Computed values

We ran DFT (r2SCAN) on hexagonal Ge3P4 (space group P63/m) and found that its cell volume per atom is 23.6 Å³/atom.
Experimentally, HfSi2 (Cmcm) has a volume of 16.23 Å³/atom (diffraction). We ran MACE-MPA-0 (machine-learned potential) on cubic HfSi2 (space group Fm-3m) and found that its cell volume per atom is 20.3 Å³/atom.
As measured, unstrained Al2O3 (R-3c) has a volume of 8.49 Å³/atom (diffraction). We ran revTPSS on rhombohedral Al2O3 (space group R3m) (-0.75% (0001) biaxial strain) and found that its cell volume per atom is 9.1 Å³/atom.
When rock-salt BaTe (space group Fm-3m) is calculated with DFT (r2SCAN) (remark: without LO-TO splitting), the highest optical phonon frequency at Γ is 94 cm-1.